Calculated properties

In experiments on HgO (Imm2), the volume is 16.13 Å³/atom (diffraction). Calculations on rocksalt HgO (Fm3̄m) (starting from the halite prototype) with MACE-MPA-0 (machine-learned potential) yield a V/N of 15.0 Å3/atom.
Calculations on tetragonal LiLuCl₄ (I4₁/a) (-1.2% biaxial strain parallel to (100)) with r2SCAN yield a V/N of 21.4 Å3/atom.
Calculations on Sb4AlN3As2 (Cm) with r2SCAN yield a crystal density of 5.489 g cm⁻³, a mean nearest-neighbour distance of 2.124 Å, a cell length a of 13.76 Å, a unit-cell edge length b of 3.245 Å, a lattice parameter c of 11.17 Å and a β angle of the conventional unit cell of 121.1 degrees.
With BEEF-vdW, we obtain for Cr3Sn (Pm-3n) a bulk modulus B of 196 GPa.
Calculations on trigonal ZnGeF₆ (P3̄1c) with r2SCAN yield a V/N of 11.5 Å3/atom.
Calculations on orthorhombic BS (Fmm2) with r2SCAN+rVV10 yield a reflectance (589 nm) of 19.62 %, a real refractive index (589 nm) of 2.591, an Im(ñ) at 589 nm of 0.000, a real refractive index (193 nm) of 3.772 and an Im(ñ) at 193 nm of 1.136.
Calculations on monoclinic Cd₂Pb₃O₈ (C2/m) with r2SCAN yield a crystal density of 8.196 g cm⁻³, a mean nearest-neighbour distance of 2.179 Å, a cell length a of 10.88 Å, a unit-cell edge length b of 6.569 Å, a lattice parameter c of 5.692 Å and a β angle of the conventional unit cell of 103.9 degrees.
With r2SCAN+rVV10, we obtain for tetragonal NbSiSe (P4/nmm) a cell length a of 3.428 Å, a lattice parameter c of 9.416 Å, a crystal density of 6.001 g cm⁻³ and a mean nearest-neighbour distance of 2.589 Å.
With SOGGA11-X, we obtain for CsRbOsO4 (I-4) a V/N of 27.5 Å3/atom.
Calculations on tetragonal MgNi₂Al (P4/mmm) with SCAN yield an electronic DOS in a window of about ±0.2 eV centered on the Fermi energy of 0.495 states/eV per atom and a Fermi velocity averaged over the Fermi surface of 4.933 10⁵ m/s.
Calculations on cubic Fe₆In₂N (Fm3̄m) with PBEsol yield a crystal density of 9.053 g cm⁻³, a mean nearest-neighbour distance of 2.095 Å, a cell length a of 7.516 Å and a d_avg (Fe site to first-shell neighbours) of 1.934 Å.
With DD-r2SCANH, we obtain for C3BrN (P21/m) (at 8 GPa) a calculated direct band gap of 4.510 eV.